Calculated properties

According to GGA-PBEsol, Heusler MnCo<sub>2</sub>Ge (-2% biaxial strain parallel to (111)) has a magnetic moment of 1.25 Bohr magnetons per atom. Experiment gives unstrained MnCo2Ge (Fm-3m) a saturation moment per atom of 1.232 μB.
At the HISS level, C5FeO5 (C2/c) (+2% biaxial strain in the (001) plane) shows a computed energy band gap of 5.43 eV.
At the rVV10 level, rhombohedral Hf1 Se6 V1 Zr1 (R3, No. 146) (lattice fixed to that of HfZrVS<sub>6</sub>) shows a mean distance to the closest neighbouring atom of 2.564 angstrom and an average distance from the Se site to its 3 nearest neighbors of 2.612 angstrom.
According to r²SCAN, cubic Bi12 Hf1 O20 (I23, No. 197) (+3.6% biaxial strain parallel to (001)) has a mean atomic volume of 17.3 Å³ per atom.
According to GGA-PBEsol, UPdSn (P63/mmc) has a magnetic moment of 0.91 Bohr magnetons per atom.
According to GGA-PBEsol, BaAg2AlSe4 (I222) has a computed energy band gap of 0.00 eV.
At the GGA-PBEsol level, In5P2Sb3 (Imm2) shows a mean atomic volume of 30.4 Å³ per atom.
At the AM05 level, hexagonal Co1 La6 Sn2 (P-62m, No. 189) ((0001) biaxial strain, ε<sub>∥</sub> = +1.5%, ε<sub>⊥</sub> = 0) shows a DOS near E<sub>F</sub> (about ±0.2 eV) of 1.419 states/eV per atom.
At the HSE level, tetragonal Cu1 Ni3 Pt4 (P4/mmm, No. 123) (at 5 GPa) shows a DOS near E<sub>F</sub> (about ±0.2 eV) of 0.337 states/eV per atom, a DOS spin polarization near E<sub>F</sub> of -30.61 % and a max. atomic spin moment m<sub>s</sub> of 1.311 μB.
According to r²SCAN, monoclinic Mn1 O4 Sn1 (P2<sub>1</sub>/c, No. 14) has a harmonic mean of the directional hole effective masses of 1.682 m_e and a max. atomic spin moment m<sub>s</sub> of 2.810 μB.
At the SCAN+rVV10 level, tetragonal Co1 Mo3 V4 (P4/mmm, No. 123) shows a reflectance (589 nm) of 60.93 %, an index of refraction at 589 nm of 3.715, an extinction coefficient k at 589 nm of 3.975, an index of refraction at 193 nm of 0.851 and an extinction coefficient k at 193 nm of 2.804.
At the GGA-PBEsol level, monoclinic Ag2 F4 O2 Ru1 (C2/m, No. 12) (-1% biaxial strain parallel to (010)) (remark: doubtful: it relaxed to a cell whose proportions differ from the given one's by over 8%) shows a computed E<sub>g</sub>^dir of 0.802 eV.
At the vdW-DF-C09 level, rhombohedral Ge1 Si1 Sn2 (R3m, No. 160) shows a DOS near E<sub>F</sub> (about ±0.2 eV) of 0.101 states/eV per atom.
At the r²SCAN-L level, tetragonal Sn3 Tl1 Y12 (P4/mmm, No. 123) shows a ΔH<sub>f</sub> of -0.33 eV per atom.
According to r²SCAN, PdAgZnIn (F-43m) has a DOS near E<sub>F</sub> (about ±0.2 eV) of 0.267 states/eV per atom, a mean Fermi speed of 13.12 10⁵ m/s, a Hill shear modulus of 20.85 GPa, a Young's modulus (Voigt–Reuss–Hill average) of 59.10 GPa, a C11 of 126.5 GPa and a C12 of 115.6 GPa.
At the HSE level, rhombohedral Fe1 Ni2 O6 Rh1 (R3, No. 146) (R3 configuration, 75% heteroatomic pairs) (remark: doubtful: the run may have ended in a false, metastable or unconverged electronic or spin state) shows a magnetic moment of 0.30 Bohr magnetons per atom.
At the HSE level, Ba2HfOS3 (Immm) (+1% biaxial strain in the (001) plane) shows a computed energy band gap of 2.66 eV.
According to OFR2, tetragonal Al1 W8 (I4/mmm, No. 139) has a DOS near E<sub>F</sub> (about ±0.2 eV) of 0.537 states/eV per atom.
At the GAM level, orthorhombic Hg3 Se2 Te1 (Cmc2<sub>1</sub>, No. 36) (-2% [001] uniaxial strain) shows a mean atomic volume of 34.7 Å³ per atom.
According to GGA-PBEsol, Hf4TlGaN2 (P-6m2) has a DOS near E<sub>F</sub> (about ±0.2 eV) of 0.310 states/eV per atom.
According to SevenNet-0 (machine-learned potential), rhombohedral Co1 Cu2 In4 (R-3m, No. 166) has a C11 of 67.91 GPa, a C12 of 82.07 GPa, a C13 of 67.66 GPa, a C33 of 99.58 GPa and a C44 of -35.75 GPa.
According to r²SCAN, monoclinic As1 Sc4 Te4 (C2/m, No. 12) has a mean atomic volume of 26.6 Å³ per atom.
According to PET-MAD-S 1.6 (machine-learned potential), tetragonal Ag2 Cd1 Pd4 Zn1 (P4/mmm, No. 123) has a C44 of 70.60 GPa, a Poisson's ratio from the Hill-averaged bulk and shear moduli of 0.379, an aggregate compressional wave velocity V<sub>P</sub> of 3.959 km s⁻¹, a v<sub>t</sub> (polycrystal) of 1.747 km s⁻¹ and an elastic Debye temperature θ<sub>D</sub> of 233.8 K.
According to SOGGA, hexagonal Bi1 C2 Zn1 Zr4 (P-6m2, No. 187) (remark: doubtful: it includes the strain energy of another functional's geometry) has a ΔH<sub>f</sub> of -0.64 eV per atom.
According to PET-OMat-S (machine-learned potential), HgZnSSe (P2/m) has a mean atomic volume of 20.8 Å³ per atom.
At the rSCAN level, antiperovskite Ba<sub>3</sub>SnO (Pm-3m, No. 221) (+2.4% biaxial strain parallel to (110)) shows a mean atomic volume of 33.8 Å³ per atom. Measurements on unstrained Ba3SnO (Pm-3m) find a volume of 32.34 Å³/atom (diffraction).
According to GGA-PBEsol, tetragonal Cu1 Ni1 Ti4 (P4/mmm, No. 123) has a ΔH<sub>f</sub> of -0.22 eV per atom.
At the PBE0 level, orthorhombic Ag1 Hf1 Sc1 Se4 (Imma, No. 74) shows a computed E<sub>g</sub>^dir of 1.789 eV.
At the HSE12s level, cubic Fe7 Ru1 (Fm-3m, No. 225) shows a DOS near E<sub>F</sub> (about ±0.2 eV) of 0.537 states/eV per atom, a DOS spin polarization near E<sub>F</sub> of -43.03 % and a max. atomic spin moment m<sub>s</sub> of 3.482 μB.
At the optB88-vdW level, monoclinic C<sub>12</sub>H<sub>20</sub>CoN<sub>2</sub>O<sub>12</sub> (C2/m, No. 12) shows a magnetic moment of 0.06 Bohr magnetons per atom.
At the PET-OMAD-S (machine-learned potential) level, rhombohedral Cd4 Hg1 S1 Te4 (R3m, No. 160) shows a mean atomic volume of 32.3 Å³ per atom.
According to r²SCAN+D3(BJ), Hf2PtSe6 (R-3) has a mean atomic volume of 24.2 Å³ per atom.